Calculated properties

tetragonal rutile VO2, (1 0 0) slab, 11.5 Å film; MACE-MPA-0 (machine-learned potential); surface energy 0.77 J/m²
TiTaAl2 in Pmmm, neutral Al-on-Ta antisite, 32-atom cell; DFT (PBE); density of states within about 0.4 eV of the Fermi level 0.598 states/eV per atom
monoclinic ZrSnN2Cl2 in C2/m, ultrathin sheet, 2 layers; LAK; ionization potential 7.44 eV
rhombohedral K4BePAs in R3m, (11-20) slab, 14.2 Å film; PET-MAD-S 1.6 (machine-learned potential); surface energy 0.36 J/m²
MgCdHg3S5 in Imm2, (100) surface, 4.1 Å film; DFT (PBE) (remark: doubtful: it includes the strain energy of another functional's geometry); surface energy 0.22 J/m²
CuBr2, neutral V_Br defect in a sheet, 36-atom cell; PBE+D3(BJ) (remark: doubtful: the cells may be in different spin or electronic states, so their differences needn't come from the stated change); work function 5.65 eV
trigonal Na14Mn2O9 in P-3, neutral V_Na defect (site 3 of 3), 25-atom cell, from the pure elements; DFT (r2SCAN); defect formation energy 1.09 eV
rhombohedral VInB2O6 in R-3; PBE+U; largest spin moment on one atom 1.861 μB
tetragonal Mg2SnP2 in P-4m2; BLYP; volume 23.2 Å³ per atom
rhombohedral HgZnSe2 in R3m; DFT (r2SCAN); volume 26.0 Å³ per atom
orthorhombic AlB2N2P in Imm2, neutral V_N defect (next to 4 B), 30-atom cell; DFT (PBEsol); density of states within about 0.4 eV of the Fermi level 0.209 states/eV per atom
w-BN in P63mc, (10-10) slab, 4.4 Å film; optB88-vdW (remark: doubtful: it includes the strain energy of another functional's geometry); surface energy 0.61 J/m²
Sc2BC2, (110) film, about 9 Å thick, with Be for the outermost Sc; DFT (PBE); mean distance to the nearest neighbour 1.687 Å; height between the outermost atoms 6.948 Å; distance from a replaced site to the nearest atom of the rest of the film 1.748 Å
tetragonal Ti2NbN3 in I4/mmm, (0 0 1) slab, 19.2 Å film; DFT (PBEsol); surface energy 1.55 J/m²
AlN in F-43m, (110) surface, 9.3 Å film; DFT-LDA; electron affinity 3.05 eV [expt.: AlN (wurtzite, P63mc): electron affinity 1.9 eV (298 K)]
TiMoS3Se in P3m1; PBE+D3(BJ) (remark: doubtful); density of states within about 0.4 eV of the Fermi level 0.272 states/eV per atom
vacancy-ordered double perovskite Cs2PtBr6, (1 1 0) slab, 15.0 Å film; BLYP; calculated smallest direct gap 1.319 eV [expt.: bulk Cs2PtBr6 (Fm-3m): optical gap 1.88 eV (powder)]
WMo3Se8 in P-6m2, Ta substituting for Mo (site 2 of 2), 1 in 9; SevenNet-0+D3(BJ) (machine-learned potential); substitution energy -0.28 eV
ZrTiSi2, (100) film, about 10 Å thick (on the ordered crystal's own axes), with Ta for the outermost Zr; DFT (PBEsol); density of states within about 0.2 eV of the Fermi level 0.496 states/eV per atom
monoclinic Ge2SiN4 in Cc; DFT (r2SCAN); lattice constant a 6.719 Å; lattice constant b 9.439 Å; lattice constant c 5.781 Å
cubic Ge3N4 in I-43d, neutral V_Ge defect, 28-atom cell; rSCAN; net spin moment of the cell 4 μB; largest spin moment on one atom 0.558 μB
MgO in Fm-3m, (001) surface, 8.5 Å film; hybrid DFT (HSE06); ionization potential 6.37 eV [expt.: MgO (Fm-3m): ionisation energy 9.1 eV (UPS)]
rhombohedral Hg2STe in R3m, (11-20) slab, 4.4 Å film; DFT-LDA; surface energy 0.20 J/m²
rhombohedral TaCu in R-3m, (11-20) slab, 9.8 Å film; WC (remark: doubtful: it includes the strain energy of another functional's geometry); surface energy 2.33 J/m²